Computed values

BiSc2As in R-3m, #166
functional: r²SCAN+rVV10
heat of formation: -1.21 eV/atom

TlTaBr5Cl3 in P1
functional: HSE06
calculated minimum direct band gap: 2.71 eV
calculated band gap including spin-orbit coupling: 2.56 eV

RhSbAs in P21/c, #14, gap: own, wavelength: 589, thickness: 500
functional: r2SCAN
double refraction for 589 nm light: 0.267

CdSc2Se4 in Fd-3m
functional: r²SCAN+rVV10
static relative permittivity: 15.5

Ruddlesden-Popper Ba2PbO4 in I4/mmm
functional: HSE06
calculated minimum direct band gap: 3.11 eV
calculated band gap including spin-orbit coupling: 2.42 eV
measured: optical gap 1.45 eV (from a Tauc plot, at an unstated temperature, by diffuse reflectance, on a powder)

BeZr2P2 in P63/mmc, #194
functional: r2SCAN
magnetization M: 0.00 μ_B/atom

VMoO6H in P1, #1
functional: r2SCAN
volumetric mass density: 3.76 g/cm3
decomposition energy (negative if stable): 33 meV per atom

Pb4BaS5 in R-3m, #166
functional: r²SCAN+rVV10
atomic volume: 27.4 Å³/atom

Mn2MgAs2 in P-3m1, #164
functional: r2SCAN
magnetization M: 0.00 μ_B/atom

Dy2CCl2 in P-3m1
functional: r²SCAN+rVV10
heat of formation: -1.88 eV/atom

NbS in I41md, #109
functional: r2SCAN
magnetization M: 0.00 μ_B/atom

ZnMn2As2 in C2/m, #12
functional: r²SCAN+rVV10
CBM effective mass: 0.49 m0

AgTcO4 in Pmn21
functional: DD-r²SCANH with spin-orbit coupling
DD-r2SCANH minimum direct gap minus fundamental gap: 0.31 eV

Bi2NaCs4 in R-3m, #166
functional: HSE06
calculated band-gap energy: 0.28 eV

BiCs2F5 in P4/mmm, #123
functional: the Bethe-Salpeter equation (on r²SCAN's bands)
Bethe-Salpeter binding energy E_b of the first singlet exciton: 1.726 eV
splitting between the lowest singlet and the lowest bright exciton: 0.000 meV
total oscillator strength f_tot of the first bright exciton: 1.46 per nm³
lowest bright exciton oscillator strength for optimally polarised light: 4.4 per nm³
singlet–triplet exchange splitting of the lowest exciton: 448.1 meV

In2MgTe4 in I-4, #82
functional: HSE06
calculated minimum direct band gap: 2.03 eV